We ran r2SCAN-L on rhombohedral ScRh4In3 intermetallic (R-3m) and found that its computed bandgap energy is 0.00 eV. When orthorhombic Ni5Al intermetallic (Pmmn) is calculated with HISS (remark: doubtful: it relaxed to a cell whose proportions differ from the given one's by over 8%), the computed bandgap energy is 0.00 eV. We ran HSE06 on rhombohedral CoRhBr6 (cobalt rhodium bromide) (R-3) and found that its computed bandgap energy is 0.00 eV. When orthorhombic VNiAs (vanadium nickel arsenide) (Pnma) is calculated with HISS, the computed bandgap energy is 0.00 eV. When rhombohedral Mo3Co3Pt intermetallic (R3m) (8 GPa) is calculated with PBEsol+DMFT, the computed bandgap energy is 0.00 eV. We ran HSE06 on AuCuGaAl (F-43m) (on the lattice of NiCuGaAl) and found that its computed bandgap energy is 0.00 eV. When hexagonal Hf3Zr3PtSb2 (hafnium zirconium platinum antimonide) (P-62m) is calculated with mBEEF, the computed bandgap energy is 0.00 eV. We ran PBEsol on monoclinic Ga5AlP2Sb4 (C2) and found that its computed bandgap energy is 0.55 eV. We ran HSEsol on trigonal GaAl5As4Sb2 (P3m1) (shear strain of +5.4% between the [0001] and [1-100] directions) and found that its computed bandgap energy is 0.53 eV. When orthorhombic WAlS4 (tungsten aluminum sulfide) (Pmmm) is calculated with HSE06, the computed bandgap energy is 0.00 eV. We ran HSE06 on trigonal BaSr2Ti3O9 (barium strontium titanium oxide) (P-3m1) (uniaxially strained by +2.4% along [11-20]) and found that its computed bandgap energy is 3.15 eV. When tetragonal MnRu3Al2 intermetallic (P4/mmm) (lattice parameters set to MnCo3Al2 values) is calculated with SCAN, the computed bandgap energy is 0.00 eV. When Ba2GdSbO6 double perovskite is calculated with PBEsol, the computed bandgap energy is 3.74 eV. Experiment gives Ba2GdSbO6 (Fm-3m) a band gap of 4.46 eV (UV-Vis reflectance). We ran LDA on triclinic C18H12N4 (P-1) and found that its computed bandgap energy is 1.58 eV. We ran revPBE0 on monoclinic ordered Zn0.375Hg0.625S (Pm) (lattice parameters set to Zn3Cd5S8 values) and found that its computed bandgap energy is 1.96 eV. When monoclinic Sr2PbO2S2 (C2/m) is calculated with HSE06, the computed bandgap energy is 2.18 eV. When tetragonal Sc2In3Al2N7 (scandium indium aluminum nitride) (I4mm) is calculated with LDA (remark: doubtful: the gap is so narrow that the bands may be crossed or inverted), the computed bandgap energy is 0.03 eV. When trigonal ordered Mg0.5Hg0.5S (P3m1) is calculated with r2SCAN, the computed bandgap energy is 1.23 eV. We ran HSE06 on tetragonal CrPt2Cd intermetallic (P4/mmm) (+2.4% strain along [110], no Poisson relaxation) and found that its computed bandgap energy is 0.00 eV. We ran TM on monoclinic C4H12AuN2O6 (C2/c) and found that its computed bandgap energy is 0.00 eV. We ran PBEsol on rhombohedral Ag3Au3O4 (silver gold oxide) (R-3m) (uniaxially strained by +2.4% along [0001]) and found that its computed bandgap energy is 0.00 eV. We ran LDA (VWN) on hexagonal diindium trioxide (P63mc) (12 GPa) and found that its computed bandgap energy is 0.00 eV. Experiment gives In2O3 (cubic bixbyite, Ia-3) at ambient pressure a band gap of 2.9 eV. We ran B1WC on orthorhombic ScSeCl (Pmmn) and found that its computed bandgap energy is 2.39 eV. We ran HSE06 on rhombohedral KGdTe2 (potassium gadolinium telluride) (R-3m) and found that its computed bandgap energy is 1.66 eV. When trigonal ordered In0.5Al0.5As (P3m1) (lattice parameters set to GaAlAs2 values) is calculated with HSE06, the computed bandgap energy is 1.45 eV. We ran HSE06+D3(BJ) on orthorhombic C6H5I2N (P212121) and found that its computed bandgap energy is 3.79 eV. When monoclinic MgVI4 (magnesium vanadium iodide) (C2/m) (spin-parallel state) is calculated with r2SCAN+D3(BJ), the computed bandgap energy is 2.12 eV. We ran rSCAN on cubic Au2CuSn intermetallic (Fm-3m) (4 GPa) and found that its computed bandgap energy is 0.00 eV. When orthorhombic Ti3Sn intermetallic (Cmcm) (4 GPa) is calculated with HISS, the computed bandgap energy is 0.00 eV. We ran HSE06 on Cd3HgZn4Se8 (R3m) (at 6 GPa) and found that its computed bandgap energy is 1.29 eV. We ran MN15 on LiNbO3 (R3m) and found that its computed bandgap energy is 6.00 eV. Experimentally, LiNbO3 (R3c) has a band gap of 4.0 eV (approximate value). When C12H12Br4CuN2 (P-1) (+1.6% biaxial strain in the (100) plane, other dimensions held) is calculated with HSE06+D3(BJ) (remark: doubtful: a missing or small moment may come from starting with too little spin, or none), the computed bandgap energy is 0.00 eV.